Calculated properties

BiSbSe₂Te in R3m by PBE+D3(BJ) → electron band mass 0.12 m_e
bismuth oxyselenide in I4/mmm by LDA (remark: doubtful: the gap is so narrow that the bands may be inverted) → electron band mass 0.15 m_e [experimental value: electron mass = 0.13 m_e (in the basal plane, Shubnikov-de Haas oscillations)]
ordered BaHf₀.₇₅Zr₀.₂₅S₃ in P-1, -3% axial strain along [001] at fixed cross-section by PBEsol → electron band mass 0.27 m_e
SnGe4STe4 in R3m, +1% uniaxial strain along [11-20] by rev-vdW-DF2 → electron band mass 0.25 m_e
ordered PbS₀.₅Se₀.₅ in P-4m2 by PBEsol (remark: doubtful: the gap is so narrow that the bands may be inverted) → electron band mass 0.44 m_e
Ta₂LuYO₈ in C2 by r2SCAN (remark: doubtful) → electron band mass 1.51 m_e
Al₂BN₃ in P6₃mc by LDA → electron band mass 0.51 m_e
SnHfGe₂O₈ in I-4 by mBJ → electron band mass 0.39 m_e
InScSi2O7 in C2 by PBE → electron band mass 0.53 m_e
Al₂GaN₂P in P2₁, +1% strain applied along the [100] axis by PBEsol+D3 (remark: doubtful) → electron band mass 0.23 m_e
Zr2SiN4 in Cc by PBE (remark: doubtful) → electron band mass 1.71 m_e
SrAl2ZrO6 in Imm2 by PBE+U → electron band mass 1.28 m_e
CuPb3O4 in Fmm2 by PW91 (remark: doubtful) → electron band mass 0.78 m_e
CdZnS2 in P63mc, +1% biaxial strain in the (10-10) plane by GLLB-SC → electron band mass 0.18 m_e
HgPb₃SeTe₃ in R3m by revTPSS → electron band mass 0.46 m_e
disilver sulfide in Pn-3m by r2SCAN → electron band mass 0.36 m_e [experimental value: Ag2S (P21/c): electron mass = 0.2 m_e (300 K)]